Computed values

| crystal | symmetry | case | functional | remark | result | experiment |
|---|---|---|---|---|---|---|
| CdSnO2 | No. 99 | - | LDA (VWN) | - | computed energy band gap 0.6 eV | - |
| TiSiC2 | No. 156 | (0001) biaxial strain, ε = -1.2% | PET-OMAD-S (machine-learned potential) | - | volume 11 Å^3/atom | - |
| Al3B5N8 | No. 25 | pressurized to 2 GPa | rev-vdW-DF2 | - | lattice constant a 5.442 Å; lattice parameter b 5.956 Å; c-axis lattice parameter 4.820 Å; D_calc 2.626 g/cm^3; average nearest-neighbor distance 1.516 Å; minimum first-shell distance around B 1.385 Å | - |
| Sn2CdO3 | Cmme | - | DFT (PBE) | - | computed energy band gap 0.0 eV | - |
| BaFe2P2I2 | No. 71 | - | DFT (PBEsol) | doubtful: the cells may differ in a second way, such as a distortion that only some of them made, so their differences needn't come from the stated change | net magnetization 0.3 μB/atom | - |
| FePdAs | P-62m | - | DFT (PBE) | - | D_calc 8.578 g/cm^3; average nearest-neighbor distance 2.517 Å; lattice constant a 6.553 Å; ⟨dNN⟩ (Fe site, 11-fold coordination) 2.830 Å | - |
| GeSi8C3 | Cm | +2% uniaxial strain along [001] | GFN1-xTB (tight binding) | - | computed energy band gap 0.0 eV | - |
| Sr10Ge3Si3 | No. 22 | (100) biaxial strain, ε = +3% | DFT (PBEsol) | - | lattice constant a 11.17 Å; lattice parameter b 11.67 Å; c-axis lattice parameter 16.15 Å; D_calc 3.720 g/cm^3; average nearest-neighbor distance 3.104 Å; minimum first-shell distance around Sr 3.225 Å | - |
| zincblende CdTe | - | (001) biaxial strain, ε = +0.75% | PBEsol+D3 | without LO-TO splitting | highest-frequency Γ mode without LO–TO splitting 149 cm^-1 | unstrained CdTe (F-43m): highest zone-centre phonon = 141 cm⁻¹ (Raman scattering) |
| TiVO3 | No. 161 | - | DFT-LDA | not the ground state | D_calc 5.093 g/cm^3; average nearest-neighbor distance 1.951 Å; lattice constant a 4.883 Å; c-axis lattice parameter 13.90 Å; ⟨dNN⟩ (V site, 6-fold coordination) 1.978 Å | - |
| Sn2CGe | R3m | +1% uniaxial strain along [1-100] | DFT-LDA | - | electronic density of states near the Fermi level (within about 0.2 eV) 0.166 states/eV per atom; average vF 4.331 10⁵ m/s; strain energy per atom 0.582 meV atom⁻¹; tension-positive uniaxial stress 0.871 GPa | - |
| NaAsTe2 | P4/mbm | at 3 GPa | DFT (PBEsol) | - | electronic density of states near the Fermi level (within about 0.2 eV) 0.552 states/eV per atom | - |
| TiWAl2 | No. 47 | [001]–[010] shear strain: +2.25% | DFT (PBEsol) | - | electronic density of states near the Fermi level (within about 0.2 eV) 0.522 states/eV per atom; average vF 4.179 10⁵ m/s; strain energy per atom 2.886 meV atom⁻¹; shear stress component 2.674 GPa | - |
| BiSbTe3 | No. 160 | pressurized to 6 GPa | r2SCAN meta-GGA | doubtful: the k-mesh, or the interpolation on it, may be too coarse | electronic density of states near the Fermi level (within about 0.2 eV) 0.333 states/eV per atom | - |
| Ag3SBr | R3 | on the lattice of Ag3SI | DFT (PBEsol) | without LO-TO splitting | highest-frequency Γ mode without LO–TO splitting 249 cm^-1 | - |
| CoNi3Si8 | Pmmm | +1.5% biaxial strain in the (001) plane | r2SCAN meta-GGA | - | longest Ni bond length in the first coordination shell 2.347 Å; (001) out-of-plane strain -0.957 % | - |
| Sr2AlBiO6 | No. 225 | pressurized to 6 GPa | r2SCAN meta-GGA | - | lattice constant a 7.860 Å; D_calc 6.937 g/cm^3; average nearest-neighbor distance 2.078 Å | - |
| NbW3S4Se4 | Pm | +1.5% uniaxial strain along [010] | DFT (PBE) | - | electronic density of states near the Fermi level (within about 0.4 eV) 0.239 states/eV per atom | - |
| Cu3In | P-3m1 | at 2 GPa | PW91 | - | average vF 8.582 10⁵ m/s | - |
| trigonal Se | P3221 | -0.75% uniaxial strain along [11-20] | PBE+D3(BJ) | - | average strain perpendicular to the loading direction 0.169 % | - |
| Ba2AlTaO6 | No. 123 | - | DFT (PBEsol) | - | E_form -3.1 eV atom⁻¹ | - |
| B3N2As | No. 187 | - | LAK | doubtful: it includes the strain energy of another functional's geometry | E_form 0.4 eV atom⁻¹ | - |
| MgSiN2 | P3m1 | - | r2SCAN meta-GGA | - | E_form -1.0 eV atom⁻¹ | - |
| Bi2SeTe2 | - | two-dimensional (2D) nanosheet | DFT (PBE) | doubtful | electron affinity 4.9 eV | - |